Computed values

When molybdenum sulfide selenide (P6_3mc) is calculated with HSE06+D3, the calculated band-gap energy is 1.18 eV. In experiments on MoSeS (P3m1), the optical gap is 1.68 eV (film, 1 layer, photoluminescence).